AuInGa (P4/nmm) / r2SCAN meta-GGA / absorption cross section per particle volume (C_abs/V) for a small sphere immersed in water, 400 to 700 nm: 8.8 μm²/μm³ / absorption cross section per particle volume (C_abs/V) for a small sphere immersed in water, 700 to 1350 nm: 3.8 μm²/μm³
monoclinic NpIn2Br6 (P21/c) / r²SCAN+U / shortest Np–Br distance: 2.76 Å / shortest In–Br distance: 3.29 Å
monoclinic AlRb3Cl6 (P21/c) / r²SCAN+rVV10 shifted to the HSE06 gap / static refractive index n(0): 1.62 / high-frequency relative permittivity: 2.63 / index of refraction at 589 nm: 1.64 / double refraction at long wavelengths: 0.003 / Δn at 589 nm: 0.003 / Abbe number (νd): 51
Sc3RhGa5 (P-62m) / r2SCAN meta-GGA / reflectance at 450 nm: 51 % / reflectance at 550 nm: 54 % / reflectance at 633 nm: 51 % / reflectance at 650 nm: 50 %
YCo2SnC (Cmcm) / r2SCAN meta-GGA / average Bader charge of Y: 1.84 e / average Bader charge of Co: -0.20 e / average Bader charge of Sn: -0.20 e / average Bader charge of C: -1.24 e
monoclinic Al3Cu2La2 (C2/m) / r2SCAN meta-GGA (remark: metallic, and in good metals electrons carry most of the heat) / B/G ratio: 1.89 / longitudinal wave velocity: 4.86 km s⁻¹ / vt: 2.71 km s⁻¹ / average sound velocity: 3.01 km s⁻¹ / TD: 327 K / lower limit of lattice thermal conductivity: 0.76 W/(m·K)
Li2PaCoH8 (P2/m) / r2SCAN meta-GGA / DOS at the Fermi level: 0.18 per eV per atom
monoclinic Au6ZrY2 (C2/m) / r2SCAN meta-GGA / real part of the dielectric function at 633 nm: 0.39 / imaginary part of the dielectric function at 633 nm: 18
triclinic C12H32O22Yb2 (P-1) / r²SCAN+rVV10 / calculated band gap: 0.99 eV
Rh3AgIn4 (R-3m) / r2SCAN meta-GGA / Vzz at the Ag nucleus: 1.13 ×10²¹ V/m² / silver electric field gradient (EFG) asymmetry parameter: 0.00
tetragonal niobium monophosphide (I41md) / r2SCAN meta-GGA / second-order elastic constant C11: 349 GPa / second-order elastic constant C12: 148 GPa / second-order elastic constant C13: 124 GPa / second-order elastic constant C33: 281 GPa / second-order elastic constant C44: 111 GPa / second-order elastic constant C66: 185 GPa [experiment: C11 350 GPa (tetragonal non-centrosymmetric, single crystal, 77 K, ultrasound pulse-echo), C33 280 GPa (tetragonal, 1.8 K, ultrasound pulse-echo with density), C44 109 GPa (tetragonal non-centrosymmetric, single crystal, 77 K, ultrasound pulse-echo), C66 200 GPa (tetragonal non-centrosymmetric, single crystal, 77 K, ultrasound pulse-echo)]
tetragonal Sn4Pd15Te (P4/mmm) / r2SCAN meta-GGA / Te 5s PDOS per atom integrated over occupied states: 1.8 / occupied Te 5s band centre relative to EF: -12.37 eV / Te 5p PDOS per atom integrated over occupied states: 3.8 / occupied Te 5p band centre relative to EF: -5.31 eV
monoclinic Ba2Se3 (C2/m) / r²SCAN+rVV10 shifted to the HSE06 gap / static refractive index n(0): 2.58 / high-frequency relative permittivity: 6.64 / index of refraction at 589 nm: 2.99 / double refraction at long wavelengths: 0.976 / Δn at 589 nm: 1.674 / photon energy at which the direct absorption coefficient reaches 1 μm⁻¹: 2.34 eV
CaFe5Si3 (Cmcm) / r2SCAN meta-GGA / intraband plasma frequency: 2.82 eV / root-mean-square Fermi velocity: 3.03 ×10⁵ m/s / electrical resistivity times electron MFP: 21.3 ×10⁻¹⁶ Ω m² / smallest intraband plasma frequency: 2.44 eV / ωp,max: 3.26 eV / ρ0λ along the best axis: 15.9 ×10⁻¹⁶ Ω m²
rhombohedral Cs8OI3Br3 (R-3m) / r²SCAN+rVV10 / shortest Cs–O distance: 2.92 Å / shortest Cs–Br distance: 3.57 Å / shortest Cs–I distance: 3.76 Å
LaSc3(BO3)4 (C2/c) / r2SCAN meta-GGA / calculated hydrostatic deformation potential of the lowest direct gap (dE/d ln V): -5.49 eV / hydrostatic bulk modulus: 145 GPa
Eu3MgTa2O9 (P-3m1) / r2SCAN meta-GGA / magnitude of CQ(Ta): 173 MHz / max. NQR freq. (Ta): 37.1 MHz
orthorhombic Rh5RuY6 (Cmmm) / r2SCAN meta-GGA / real part of the dielectric function at 633 nm: -4.4 / imaginary part of the dielectric function at 633 nm: 9.8
tetragonal Zn2CuV (P4/mmm) / r2SCAN meta-GGA / bulk modulus B0: 125 GPa
cobalt triphosphide skutterudite / HSE06 hybrid DFT / calculated band gap: 0.19 eV [experiment: band gap 0.43 eV (skutterudite, 298 K)]
B2 ZnTm / r2SCAN meta-GGA / heat of formation: -0.41 eV per atom
tetragonal MgLaCa (I4mm) / r2SCAN meta-GGA / reflectance at 450 nm: 54 % / reflectance at 550 nm: 61 % / reflectance at 633 nm: 67 % / reflectance at 650 nm: 67 %
trigonal TiInSbO6 (P-31c) / r2SCAN meta-GGA / shortest Ti–O distance: 1.96 Å / shortest Sb–O distance: 1.98 Å / shortest In–O distance: 2.20 Å
orthorhombic InPd2 (Pnma) / r2SCAN meta-GGA (remark: metallic, and in good metals electrons carry most of the heat) / κe (Wiedemann–Franz, 300 K): 68 W/(m·K) / B/G ratio: 3.83 / longitudinal wave velocity: 4.24 km s⁻¹ / vt: 1.87 km s⁻¹ / average sound velocity: 2.11 km s⁻¹ / TD: 246 K / lower limit of lattice thermal conductivity: 0.68 W/(m·K)